Computed values

Crystal, Symmetry, System, experiment, Functional, Result
CrB-type NdPt, -, -, volume 23.51 Å³/atom (diffraction), MACE-MPA-0 (machine-learned potential), cell volume per atom 24.5 Å³ per atom
YNiCuZn(11-20) slab, R3m, 8.3 Å film, -, DFT (r2SCAN), work function Φ 4.01 eV